When a neutral Pb vacancy in PbTiSb2 (space group R3m) (28-atom cell, from the pure elements) is calculated with DFT-PBE, the E_f is 0.78 eV.
We ran DFT-PBEsol on the (010) surface of MnWSi2 (space group Amm2) (4.5 Å film) (remark: doubtful) and found that its DOS within ~0.2 eV of E_F is 0.997 states/eV per atom.
When Zr2Ti3N5(001) (space group C2/m, #12) (4.9 Å thin film) is calculated with PET-MAD-S 1.6 (machine-learned potential), the surface energy per unit area is 2.21 J m⁻².
When the (110) surface of rock-salt ZnO (space group Fm-3m) (13.8 Å film) is calculated with DFT-PBE, the surface energy per unit area is 1.38 J m⁻².
When a substitutional Pb impurity at the In site (Pb_In) in In2Ga5P7 (space group Imm2, #44) (1-in-4 replacement) is calculated with DFT-PBEsol, the ΔE_sub is 1.58 eV.
We ran PBE+D3 on a sheet of BiSbSeTe2 (space group P2/m) (2 layers) and found that its theoretical smallest direct gap is 0.473 eV.
When neutral Te on the Zn site (Te_Zn) (site 6 of 6) in Zn2STe (space group P3m1, #156) (36 atoms/cell) is calculated with DFT-PBEsol, the mean radial shift ⟨Δr⟩ of the defect's first neighbours (negative if inward) is 0.279 Å and the largest host-atom relaxation distance is 0.352 Å.
We ran PET-OMAD-S (machine-learned potential) on Sc2PtCdZn2 (space group Amm2) and found that its ΔH_f is -0.57 eV/atom.
We ran vdW-DF-cx on wurtzite LiCl(11-20) (11.8 Å thin film) and found that its surface energy per unit area is 0.35 J m⁻².
When neutral H in an interstitial position (H_i) in alpha-Cr (32 atoms/cell) is calculated with optB86b-vdW, the DOS within ~0.4 eV of E_F is 0.818 states/eV per atom.
When a two-dimensional crystal of NbWS4 (space group Cm, #8) (1-layer-thick film) is calculated with PBE+D3(BJ), the work function φ is 5.87 eV.
When KLiNb2O6 (space group R3, #146) is calculated with RPBE, the theoretical energy gap is 2.91 eV.
We ran DFT (LDA) on a two-dimensional crystal of Al2SeS (space group R3m, #160) (number of layers: 2) and found that its theoretical energy gap is 1.58 eV.
When pseudobrookite-type Ti3O5(001) (14.9 Å thin film) is calculated with DFT-r2SCAN, the DOS within ~0.2 eV of E_F is 0.338 states/eV per atom, the spin polarization P close to the Fermi level is 20.86 % and the largest local magnetic moment (spin contribution) is 0.531 μ_B.
We ran DFT (LDA) on a two-dimensional crystal of PbO (space group P4/nmm, #129) (1-layer-thick film) and found that its theoretical energy gap is 2.69 eV. When bulk PbO (tetragonal, P4/nmm) is measured, the band gap is 1.9 eV (indirect).
When Cd substituting for In in LuAu2In (space group Fm-3m) (1 in 8) is calculated with DFT-PBE, the unit cell dimension a is 6.930 Å, the average distance from the dopant site to its 8 nearest neighbors is 2.991 Å and the relative change in volume per atom is -0.136 %.
We ran RPBE on BeGeAs2(11-20) (space group R3m, #160) (5.8 Å thin film) and found that its work function φ is 5.20 eV.
When a substitutional Co impurity at the Cr site (Co_Cr) in FeCr2S4 (space group I41/amd, #141) (1-in-8 replacement) is calculated with PET-OMat-S (machine-learned potential), the ΔE_sub is 0.82 eV.
We ran mBJ on a neutral F interstitial in rutile SnO2 (space group P42/mnm) (24-atom cell) and found that its net magnetic moment of the simulation cell (spin only) is 1 μ_B and its largest local magnetic moment (spin contribution) is 0.427 μ_B.
When InTe (space group P-6m2, #187) is calculated with DFT (LDA) (remark: doubtful: the gap is so narrow that the bands may be crossed or inverted), the theoretical smallest direct gap is 0.071 eV. In the lab, InTe (I4/mcm) shows a band gap of 0.22 eV (polycrystal, optical absorption).
We ran DFT-r2SCAN on WGeSi(001) (space group Cmcm, #63) (6.9 Å thin film) (remark: doubtful: it includes the strain energy of another functional's geometry) and found that its surface energy per unit area is 2.04 J m⁻².
When Al2CTe(11-20) (space group R3m, #160) (12.7 Å thin film) is calculated with DFT-PBEsol, the E_vac − E_CBM is 4.12 eV.
When Pb4SeS3 (space group Pm-3m, #221) is calculated with DFT-PBEsol, the V/N is 26.5 Å³ per atom.
We ran DFT (LDA) on RhAuPb4(100) (space group I422, #97) (14.2 Å thin film) and found that its surface energy per unit area is 0.74 J m⁻².
When VFe3N (space group P4/mmm) is calculated with DFT-PBEsol (remark: doubtful), the unit cell dimension a is 3.667 Å, the c is 3.830 Å, the ρ is 7.498 g/cm^3, the average nearest-neighbor distance is 2.001 Å and the mean Fe–neighbor distance (2 nearest neighbors) is 2.086 Å.
When Cd2Zn3S3Te2 (space group R3m) is calculated with DFT-PBEsol, the Voigt–Reuss–Hill shear modulus is 16.75 GPa, the modulus of elasticity (Hill average) is 45.70 GPa, the second-order elastic constant C11 is 75.15 GPa, the second-order elastic constant C12 is 49.93 GPa, the second-order elastic constant C13 is 37.47 GPa and the second-order elastic constant C33 is 106.6 GPa.
When a neutral vacant Sb site (Va_Sb) (site 1 of 3) in InGaPSb (space group P3m1, #156) (36 atoms/cell) is calculated with DFT-PBE, the mean radial shift ⟨Δr⟩ of the defect's first neighbours (negative if inward) is -0.400 Å and the largest host-atom relaxation distance is 0.650 Å.
We ran HSE06@PBE on TlBiSeTe(11-20) (space group R3m, #160) (8.7 Å thin film) and found that its theoretical energy gap is 1.35 eV.
We ran GLLB-SC on a two-dimensional crystal of WMoTe4 (space group Pmmn, #59) (number of layers: 2) and found that its theoretical energy gap is 1.46 eV.
When a neutral vacant Cl site (Va_Cl) in demicheleite-(Cl) (BiSCl) (supercell size: 24 atoms, reference: pure elements) is calculated with PET-OMat-S+D3(BJ) (machine-learned potential), the E_f is 2.80 eV.
We ran DFT-PBEsol on a (11-20) surface slab of TiCu (roughly 8 Å in thickness, outermost Ti sites occupied by Nb) and found that its DOS within ~0.2 eV of E_F is 1.074 states/eV per atom.
We ran WC on a neutral vacant In site (Va_In) (site 3 of 4) in In4GaAs5 (space group Cm, #8) (30 atoms/cell) and found that its net magnetic moment of the simulation cell (spin only) is 1.096 μ_B and its largest local magnetic moment (spin contribution) is 0.213 μ_B.